DFT results

* tetragonal Sc₄RuAg₃ (space group P4/mmm): vdW-DF2 theoretical band-gap energy 0.0 eV
* cubic K₄HF₃ (space group Pm-3m): evGW0@PBEsol theoretical direct gap Eg,dir 8.783 eV
* triclinic HgGaCl₄ (space group P-1), uniaxial strain ε = +2.4% along [100]: PBEsol+D3 theoretical direct gap Eg,dir 2.978 eV
* Y₂C electride: AM05 atomic volume 22 Å^3/atom; vs observed: volume = 22.71 Å³/atom (diffraction)
* rock-salt ZnO, uniaxial strain ε = -0.75% along [001]: sX-LDA theoretical direct gap Eg,dir 3.803 eV; vs observed: unstrained ZnO (P63mc): band gap = 3.37 eV (powder, 10 K, photoluminescence)
* Sr3WSe6 (space group C2/m): r²SCAN ΔEf -1.3 eV atom⁻¹
* trigonal Cd₇Sn₂ (space group P-31m), in the In₇Sn₂ lattice: r²SCAN mean density of states in a window of roughly ±0.2 eV centred on EF 0.373 states/eV per atom
* tetragonal Zr₂Nb₂FeCo (space group P42₁2): PET-OMat-S (machine-learned potential) min. optical phonon freq. at Γ (imag. as negative) 76.55 1/cm
* rhombohedral BaAl₂TiO₆ (space group R-3), R-3-type order, 33% pairs of dissimilar atoms: MACE-MPA-0 (machine-learned potential) energy measured from that of the R-3 ordering with an unlike-pair fraction of 67% 46.33 meV atom⁻¹
* double perovskite Ba2FeMoO6 (space group Fm-3m), -1.6% biaxial strain in the (110) plane: MACE-MPA-0 (machine-learned potential) atomic volume 14 Å^3/atom; vs observed: unstrained Ba2FeMoO6 (Fm-3m): volume = 13.13 Å³/atom (diffraction)
* orthorhombic ZrTiFe₂Ir₂Ga₂ (space group I222): PET-OMat-S (machine-learned potential) bulk elastic modulus 211 GPa
* monoclinic Hf₂Sn₃Se₁₀ (space group C2/m), (001) biaxial strain, ε = +1.5%: HSE06+D3(BJ) theoretical band-gap energy 0.5 eV